First-principles data

ordered Ge₀.₄Si₀.₆ in Imma was studied in DFT (r2SCAN), where its unit-cell edge length a equals 3.909 Å, its b-axis lattice constant equals 3.911 Å, its unit cell dimension c equals 27.56 Å, its mass per unit volume equals 3.618 g/cm³ and its mean nearest-neighbor separation equals 2.378 Å.
BaIn₂O₄ in P2₁/m was studied in DFT (r2SCAN), where its unit-cell edge length a equals 6.379 Å, its b-axis lattice constant equals 4.352 Å, its unit cell dimension c equals 8.089 Å, its mass per unit volume equals 6.496 g/cm³, its mean nearest-neighbor separation equals 2.240 Å and its ∠(a, c) of the conventional cell equals 101.2 degrees.
VIr₂Rh in P4/mmm (-2% biaxial strain in the (110) plane) was studied in DFT (r2SCAN), where its unit-cell edge length a equals 3.793 Å, its unit cell dimension c equals 3.699 Å, its mass per unit volume equals 16.80 g/cm³, its mean nearest-neighbor separation equals 2.639 Å, its smallest first-neighbour distance of vanadium equals 2.639 Å and its longest V–X distance (X = first-shell neighbor) equals 2.725 Å.
Within DFT (r2SCAN), HgF₂ (mercuric fluoride) in Pnma is found to have a unit-cell edge length a of 5.983 Å, a b-axis lattice constant of 3.656 Å, a unit cell dimension c of 7.110 Å, a mass per unit volume of 10.19 g/cm³, a mean nearest-neighbor separation of 2.324 Å and a mean Hg–neighbor distance (7 nearest neighbors) of 2.385 Å.
NbNi₂ in Cmcm (+1.6% biaxial strain in the (001) plane) was studied in DFT (r2SCAN), where its unit-cell edge length a equals 7.928 Å, its b-axis lattice constant equals 4.563 Å, its unit cell dimension c equals 4.371 Å, its mass per unit volume equals 8.833 g/cm³, its mean nearest-neighbor separation equals 2.542 Å and its smallest first-neighbour distance of nickel equals 2.542 Å.
Within hybrid DFT (HSE06), ScAgTe2 in P-421m is found to have a unit-cell edge length a of 6.922 Å, a unit cell dimension c of 4.473 Å, a mass per unit volume of 6.324 g/cm³ and a mean nearest-neighbor separation of 2.844 Å.
Ta₄Nb₃ in P6/mmm (-2.4% biaxial strain in the (0001) plane) was studied in DFT (r2SCAN), where its unit-cell edge length a equals 5.086 Å, its unit cell dimension c equals 5.593 Å, its mass per unit volume equals 13.29 g/cm³, its mean nearest-neighbor separation equals 2.669 Å, its smallest first-neighbour distance of niobium equals 2.543 Å and its longest Nb–X distance (X = first-shell neighbor) equals 2.543 Å.
RbAu₃Si in R3m was studied in hybrid DFT (HSE06), where its unit-cell edge length a equals 6.851 Å, its unit cell dimension c equals 8.746 Å, its mass per unit volume equals 9.872 g/cm³, its mean nearest-neighbor separation equals 2.645 Å, its smallest first-neighbour distance of silicon equals 2.445 Å and its longest Si–X distance (X = first-shell neighbor) equals 2.626 Å.
orthorhombic CsPbBr3 in Pnma was studied in DFT (r2SCAN), where its unit-cell edge length a equals 9.850 Å, its b-axis lattice constant equals 4.611 Å, its unit cell dimension c equals 16.94 Å, its mass per unit volume equals 5.005 g/cm³, its mean nearest-neighbor separation equals 3.116 Å and its smallest first-neighbour distance of lead equals 2.864 Å. Measurements on it find a = 5.874 Å (perovskite, on the paper's own axes) and a density of 4.87 g/cm³ (orthorhombic, 300 K).
Within DFT (r2SCAN), NiAs-type titanium monoselenide (-1% biaxial strain in the (11-20) plane) is found to have a unit-cell edge length a of 3.410 Å, a unit cell dimension c of 6.679 Å, a mass per unit volume of 6.197 g/cm³, a mean nearest-neighbor separation of 2.583 Å, a smallest first-neighbour distance of titanium of 2.583 Å and a longest Ti–X distance (X = first-shell neighbor) of 2.593 Å. In the lab, unstrained TiSe (B8_1, P63/mmc) shows a = 3.571, c = 6.301 Å.
palmierite-type Ba3Nb2O8 in R-3m (-0.8% biaxial strain in the (0001) plane) was studied in DFT (r2SCAN), where its unit-cell edge length a equals 6.013 Å, its unit cell dimension c equals 21.48 Å, its mass per unit volume equals 5.375 g/cm³, its mean nearest-neighbor separation equals 2.030 Å, its smallest first-neighbour distance of niobium equals 1.839 Å and its longest Nb–X distance (X = first-shell neighbor) equals 1.850 Å. Measurements on unstrained Ba3Nb2O8 (R-3m) find a = 6.048, c = 21.289 Å (diffraction).
Within hybrid DFT (HSE06), ordered Sr₂Cd₀.₅Hg₀.₅As₂ in Cm (-0.5% biaxial strain in the (001) plane) is found to have a unit-cell edge length a of 16.88 Å, a b-axis lattice constant of 4.440 Å, a unit cell dimension c of 7.702 Å, a mass per unit volume of 5.542 g/cm³, a mean nearest-neighbor separation of 2.881 Å and a smallest first-neighbour distance of cadmium of 2.689 Å.
Within DFT-PBEsol, La₄O in Pm-3m is found to have a unit-cell edge length a of 5.100 Å, a mass per unit volume of 7.157 g/cm³ and a mean nearest-neighbor separation of 2.761 Å.
BaAuSn in P-6m2 was studied in DFT-PBEsol, where its unit-cell edge length a equals 4.858 Å, its unit cell dimension c equals 4.321 Å, its mass per unit volume equals 8.518 g/cm³ and its mean nearest-neighbor separation equals 3.050 Å.
cubic antiperovskite Ca₃SnO (-1.5% uniaxial strain along [111]) was studied in DFT (r2SCAN), where its unit-cell edge length a equals 4.801 Å, its mass per unit volume equals 3.826 g/cm³, its mean nearest-neighbor separation equals 2.595 Å, its smallest first-neighbour distance of tin equals 3.375 Å, its longest Sn–X distance (X = first-shell neighbor) equals 3.414 Å and its mean ε_trans equals 0.229 %. As measured, unstrained Ca3SnO (antiperovskite, Pm-3m) has a = 4.834 Å.
LaOs₂Al₂B in P4/mmm was studied in DFT (r2SCAN), where its unit-cell edge length a equals 4.231 Å, its unit cell dimension c equals 5.653 Å, its mass per unit volume equals 9.585 g/cm³ and its mean nearest-neighbor separation equals 2.383 Å. In experiments on it, a = 4.207, c = 5.634 Å (single crystal).